Simulation summary

- tetragonal Pb<sub>2</sub>CsBr<sub>5</sub> (I4/mcm): r2SCAN-L lattice parameter a 8.531 angstrom, unit-cell parameter c 15.397 angstrom [experiment: a = 8.476, c = 15.197 Å (powder XRD)]
- KLuW2O8 (C2/c): B3LYP (remark: the highest of several in any direction) LO(Γ) frequency 943 cm^-1